hybrid DFT (HSE06) gives pyrite-type nickel disulfide (Pa-3, no. 205) a cell volume per atom of 15.8 Å^3/atom. In the lab, it shows a volume of 15.32 Å³/atom (295 K, diffraction).
PBE+D3 gives SmBiW2O9 (Pnma, no. 62) a cell volume per atom of 14.3 Å^3/atom. As measured, it has a volume of 14.09 Å³/atom (293 K, diffraction).
DFT (r2SCAN) predicts that Rb (Im-3m) has a cell volume per atom of 94.8 Å^3/atom. In experiments on it, the volume is 88.23 Å³/atom (77 K, diffraction).
DFT-PBE predicts that Ba2V2Te2O11 (P21/m, no. 11) has a formation energy from the elements of -2.19 eV atom⁻¹.
HSE06+D3 gives cubic barium stannate an elastic tensor component C33 of 318 GPa, an elastic tensor component C44 of 108 GPa and an elastic tensor component C66 of 108 GPa.
hybrid DFT (HSE06) gives Ni4B3 (Pnma, no. 62) a lattice parameter along the a axis of 11.844 Å, a lattice parameter b of 2.961 Å and a unit-cell edge length c of 6.503 Å. As measured, it has a = 11.954, b = 2.982, c = 6.568 Å (diffraction, on the paper's own axes).
DFT (r2SCAN) gives perovskite BaZrS3 (Pnma) a formation energy from the elements of -2.14 eV atom⁻¹.
r²SCAN+D3 gives dysprosium vanadate (I41/amd, no. 141) a bulk modulus B of 149 GPa. In experiments on DyVO4 (I41/amd), the bulk modulus is 140 GPa (from the elastic constants).
RPBE predicts that gallium tribromide (P21/c, no. 14) (remark: it relaxed far from the starting structure) has a computed lowest direct bandgap of 3.50 eV.
rev-vdW-DF2 gives NiTa2O6 (P42/mnm) a longitudinal wave velocity vl of 6.08 km s⁻¹, a transverse sound velocity of 3.19 km s⁻¹ and a θ_Debye of 462 K.
B3LYP gives SrO2 (I4/mmm) a lattice parameter along the a axis of 3.574 Å and a unit-cell edge length c of 6.790 Å. As measured, SrO2 (I4/mmm) has a = 3.567, c = 6.616 Å (tetragonal CaC2 type).
DFT-PBEsol gives TiFe (Pm-3m) a cell volume per atom of 12.4 Å^3/atom. In experiments on it, the volume is 13.18 Å³/atom (diffraction).